compound & space group & case & theory & remark & result & experiment \\
\hline
ZrHfMo & I4mm & - & MACE-MPA-0 (machine-learned potential) & - & formation energy 0.00 eV per atom & - \\
S$_{2}$Se$_{4}$Zr$_{3}$ & #164 & +2% (0001) biaxial strain, out-of-plane dimension fixed & HSE06+D3(BJ) & - & calculated band gap 0.94 eV & - \\
Hg$_{2}$Pb$_{3}$Se$_{3}$Te$_{2}$ & #8 & - & PET-OMat-S (machine-learned potential) & - & volume 32.0 Å³ per atom & - \\
GePbTe$_{4}$ & #97 & - & DFT (r2SCAN) & - & density of states within about 0.2 eV of the Fermi level 0.129 states/eV per atom & - \\
Zr2Ge & I4/mcm & - & hybrid DFT (HSE06) & - & lowest optical phonon at the zone centre (negative if imaginary) 128.4 cm⁻¹ & - \\
wurtzite indium antimonide & - & - & hybrid DFT (HSE06) & doubtful: the gap is so narrow that the bands may be crossed or inverted & calculated smallest direct gap 0.111 eV & InSb (ZnS type, F-43m): band gap 0.17 eV (298 K) \\
AuCsMgTe$_{2}$ & #67 & +3% (010) biaxial strain, out-of-plane dimension fixed & hybrid DFT (HSE06) & - & mean distance to the nearest neighbour 2.949 Å; shortest distance from Te to its first shell of neighbours 2.602 Å; longest distance from Te to its first shell of neighbours 2.847 Å & - \\
AsLaScTe & #160 & - & LAK & - & volume 28.4 Å³ per atom & - \\
tetragonal KN3 & I4/mcm & -3% uniaxial strain along [100] & DFT-LDA & - & volume 14.5 Å³ per atom & unstrained KN3 (I4/mcm): volume 16.62 Å³/atom (diffraction) \\
half-Heusler GePdTi & - & - & DFT (PBEsol) & - & lowest optical phonon at the zone centre (negative if imaginary) 208.6 cm⁻¹; mean electronic relative permittivity 21.49; long-wavelength refractive index (mean over directions) 4.636; birefringence (extraordinary less ordinary index) 0.000 & - \\
anatase titanium dioxide & - & uniaxial ε_[100] = +1.5%, ε$_{⊥}$ = 0 & DFT (PBEsol) & - & energy relative to the unstrained cell 2.698 meV/atom; uniaxial stress, positive in tension 4.982 GPa & - \\
AuBi$_{3}$Pt & #11 & - & DFT (PBEsol) & - & density of states within about 0.2 eV of the Fermi level 0.419 states/eV per atom & - \\
Al$_{6}$As$_{4}$InSb$_{3}$ & #12 & - & DFT (PBEsol) & - & density of states within about 0.4 eV of the Fermi level 0.365 states/eV per atom; shear modulus (Hill average) 28.92 GPa; Young's modulus (Hill average) 76.71 GPa; Poisson's ratio (Hill average) 0.326; longitudinal speed of sound in a polycrystal 4.569 km/s; transverse speed of sound in a polycrystal 2.321 km/s & - \\
AuZn$_{3}$ & #194 & - & DFT (PBEsol) & - & volume 14.6 Å³ per atom & AuZn3 (Pm-3n): volume 15.43 Å³/atom (diffraction) \\
PdInAu2Sn2 & R3m & - & DFT (PBEsol) & - & density of states within about 0.2 eV of the Fermi level 0.391 states/eV per atom; Drude plasma energy (mean over directions) 6.216 eV; Drude plasma energy (in the basal plane) 6.392 eV; Drude plasma energy (along c) 5.849 eV; resistivity times mean free path, ρλ (mean over directions) 11.98 10⁻¹⁶ Ω m²; resistivity times mean free path, ρλ (in the basal plane) 11.28 10⁻¹⁶ Ω m² & - \\
B$_{2}$Mo$_{3}$ & #127 & - & hybrid DFT (HSE06) & - & density of states within about 0.2 eV of the Fermi level 0.409 states/eV per atom & - \\
Hf$_{3}$Se$_{8}$Ti & #1 & - & rVV10 & doubtful: it includes the strain energy of another functional's geometry & energy of mixing from HfSe2 and TiSe2 in the P21/c structure 8.281 meV/atom & - \\
CdNbNi$_{2}$ & #123 & - & DFT (PBEsol) & - & formation energy -0.09 eV per atom & - \\
Cu$_{2}$Ga$_{3}$NiZr$_{3}$ & #189 & - & DFT (r2SCAN) & - & volume 15.9 Å³ per atom & - \\
YHfAl & P4/nmm & - & WC & - & density of states within about 0.2 eV of the Fermi level 1.078 states/eV per atom & - \\
LiTe$_{2}$Y & #141 & - & DFT (r2SCAN) & without LO-TO splitting & highest zone-center phonon 162 cm⁻¹ & - \\
LiRu$_{3}$Si$_{2}$ & #123 & - & DFT (r2SCAN) & - & volume 12.4 Å³ per atom & - \\
Li4SrSb2 & R-3m & +4.5% shear strain between [1-100] and [0001] & B1WC & - & energy relative to the unstrained cell 2.946 meV/atom; shear stress 0.912 GPa & - \\
Ca2TeI2 & R-3m & - & optB88-vdW & - & bulk modulus 19 GPa & - \\
Cu$_{2}$S$_{3}$Zr & #12 & - & hybrid DFT (HSE06) & - & volume 19.2 Å³ per atom & - \\
beta1-AlCu$_{3}$ & - & +1.5% uniaxial strain parallel to [111] & DFT (PBEsol) & without LO-TO splitting & highest zone-center phonon 300 cm⁻¹ & - \\
Rh2O3(II)-type gallium oxide & - & +2% uniaxial strain parallel to [001] & hybrid DFT (HSE06) & - & volume 9.4 Å³ per atom & unstrained Ga2O3 (C2/m): volume 10.44 Å³/atom (273 K, diffraction) \\
Ag$_{2}$Ba$_{2}$Lu$_{2}$S$_{5}$Se & #8 & - & r²SCAN+SOC & - & electron effective mass 0.45 electron masses & - \\
CN$_{4}$Sn$_{2}$ & #41 & - & DFT (r2SCAN) & without LO-TO splitting & highest zone-center phonon 2182 cm⁻¹ & - \\
chalcopyrite copper gallium diselenide & - & +0.8% uniaxial strain parallel to [100] & r²SCAN+D3(BJ)-ATM & - & energy relative to the unstrained cell 0.240 meV/atom; uniaxial stress, positive in tension 0.449 GPa & - \\
RuO4 & C2/c & at 6 GPa & BEEF-vdW & - & lowest optical phonon at the zone centre (negative if imaginary) 64.00 cm⁻¹ & - \\
Al$_{3}$NiRu$_{2}$ & #65 & cell parameters taken from Ru$_{2}$PtAl$_{3}$ & rSCAN & - & density of states within about 0.2 eV of the Fermi level 0.248 states/eV per atom & - \\